How well do first-principles methods describe BaAl4S7 (Pmn21)?

Volume. Calculations give 23.13 Å³/atom with HSE06, 22.51 Å³/atom with r2SCAN+rVV10, 23.01 Å³/atom with r²SCAN and 22.95 Å³/atom with r2SCANh. Measurements give 22.61 Å³/atom (293 K, diffraction).